Q: What does WC give for Cu₂InBSe₄ (space group Ama2, orthorhombic) (remark: doubtful: it includes the strain energy of another functional's geometry)?
A: The total energy with respect to the I-4-ordered phase is 36.32 meV per atom.

Q: What does MACE-MPA-0 (machine-learned potential) give for ScHf₄Fe₅ (space group P4/mmm, tetragonal)?
A: The lowest optical-branch frequency at the BZ center (negative for an imaginary mode) is 46.87 cm-1.

Q: What does AM05 give for RbNaBa₂P₂ (space group P-4m2, tetragonal)?
A: The volume per atom is 35.1 Å3/atom.

Q: What does r2SCAN give for Sc₂InAlN₄ (space group P4mm, tetragonal) (remark: doubtful)?
A: The hole eff. mass (directional harmonic avg.) is 0.620 m_e.

Q: What does PBEsol give for Nb₃Ru₅Ir₄ (space group Pmmm, orthorhombic)?
A: The θ_D from the mean sound velocity is 462.1 K.

Task: estimate the HSE06 result for PtS (space group P42/m).
Answer: calculated minimum vertical band gap 1.349 eV
Measurements on PtS (tetragonal, B17, P42/mmc) find a band gap of 0.64 eV (polycrystal, thermal gap, p-type).

Q: What does r2SCAN+D3(BJ) give for C7H6FN3O4S2 (space group P1) (remark: doubtful)?
A: The hole eff. mass (directional harmonic avg.) is 5.286 m_e.

Task: estimate the LDA result for MoPt₂Se₆ (space group C2/m, monoclinic) (remark: doubtful: it includes the strain energy of another functional's geometry).
Answer: heat of formation -0.23 eV per atom

Q: What does PBEsol give for Mn₃P (space group I-4, tetragonal)?
A: The volume per atom is 10.5 Å3/atom.
As measured, it has a volume of 12.13 Å³/atom (diffraction).

Q: What does HSE06 give for Ag₂CdSiSe₃Te (space group Cm, monoclinic)?
A: The volume per atom is 27.3 Å3/atom.

Q: What does PBEsol give for Cs₂Na₂NiPdSe₄ (space group Pmm2, orthorhombic)?
A: The heat of formation is -0.73 eV per atom.

Task: estimate the PBEsol result for Nb2Co2GaBi (space group I-42d) (remark: without LO-TO splitting).
Answer: highest-frequency Γ mode without LO–TO splitting 288 cm-1

Q: What does LDA give for PbWF6 (space group I4/m)?
A: The calculated band gap is 0.00 eV.

Q: What does TPSS give for SrCaTi₂O₆ (space group P4/mmm, tetragonal)?
A: The calculated band gap is 1.95 eV.

Task: estimate the rMS-RPBEl result for Ir₁₂Co₂Ni (space group I4/m, tetragonal) (-0.8% isotropic strain within the (001) plane).
Answer: calculated band gap 0.00 eV

Task: estimate the PET-OMat-S+D3(BJ) (machine-learned potential) result for beta-TeO₂.
Answer: volume per atom 15.2 Å3/atom
Experimentally, TeO2 (Pbca) has a volume of 15.36 Å³/atom (diffraction).

Task: estimate the r2SCAN result for Sr2NiAuAl4 (space group Amm2) (-1% biaxial strain in the (001) plane).
Answer: volume per atom 21.8 Å3/atom

Task: estimate the PET-MAD-S 1.6 (machine-learned potential) result for BaSrAg₂Te₂F₂ (space group P4mm, tetragonal) (remark: without LO-TO splitting).
Answer: highest-frequency Γ mode without LO–TO splitting 251 cm-1

Task: estimate the PET-OMat-S (machine-learned potential) result for RuPt₂Ni₂Co₅ (space group P4mm, tetragonal).
Answer: volume per atom 12.3 Å3/atom

Q: What does HLE17 give for Sr₂LiAuIn₄ (space group Amm2, orthorhombic)?
A: The calculated band gap is 0.00 eV.

Q: What does PBEsol give for Nb₃MoAl₂C₂ (space group P3m1, trigonal)?
A: The C33 is 303.6 GPa, the C44 is 151.2 GPa, the Poisson's ratio (Voigt–Reuss–Hill average) is 0.231, the longitudinal wave speed c_L in a polycrystal is 7.226 km/s, the v_t (polycrystal) is 4.274 km/s and the θ_D from the mean sound velocity is 584.9 K.

Task: estimate the PBEsol result for YGa₂ (space group Cmcm, orthorhombic).
Answer: D(E) averaged from about 0.2 eV below to about 0.2 eV above E_F 0.466 states/eV per atom

Q: What does AM05 give for Ni₃Se (space group Cmcm, orthorhombic) (cell parameters taken from Pd₃Se)?
A: The magnetic moment per atom is 0.00 μ_B/atom.

Q: What does r2SCAN+D3(BJ) give for InSiTe₃ (space group P-31m, trigonal) (strained +3% in shear between [11-20] and [1-100])?
A: The calculated band gap is 0.60 eV.

Task: estimate the r2SCAN result for ordered Sc₀.₅In₀.₅N (space group P3m1, trigonal) (uniaxially strained by -2.4% along [0001]).
Answer: hole eff. mass (directional harmonic avg.) 0.620 m_e, E_strain 0.766 meV per atom and uniaxial stress σ (positive in tension) -0.488 GPa

Task: estimate the PET-OMat-S (machine-learned potential) result for Sr₆Pt₂Au (space group P-31m, trigonal).
Answer: heat of formation -0.63 eV per atom

Q: What does PBEsol give for Cd₃Zn₃S₂Te₄ (space group P3m1, trigonal)?
A: The lowest optical-branch frequency at the BZ center (negative for an imaginary mode) is 19.57 cm-1.

Task: estimate the TPSS result for ordered SnSe₁.₅Te₀.₅ (space group P3m1, trigonal).
Answer: D(E) averaged from about 0.2 eV below to about 0.2 eV above E_F 0.516 states/eV per atom

Task: estimate the HSE06+BSE result for La₄Ti₃O₁₂ (space group R-3, rhombohedral) (remark: doubtful).
Answer: electron–hole binding energy of the lowest direct excitonic state 0.415 eV and BSE refractive index at 589 nm 2.418

Task: estimate the HSE06 result for SnGeO₃ (space group R-3, rhombohedral) (uniaxially strained by +1% along [11-20]).
Answer: calculated minimum vertical band gap 3.929 eV

Q: What does HSE06 give for BaCaPb (space group Pnma, orthorhombic) (at 3 GPa)?
A: The calculated band gap is 0.55 eV.

Q: What does r2SCAN give for Sc₂Ni₉Ga (space group P4/mmm, tetragonal) (+2.4% isotropic strain within the (001) plane)?
A: The D(E) averaged from about 0.4 eV below to about 0.4 eV above E_F is 0.630 states/eV per atom, the spin polarisation of the electronic states near the Fermi level is -54.64 % and the highest spin moment of any atom is 0.444 μ_B.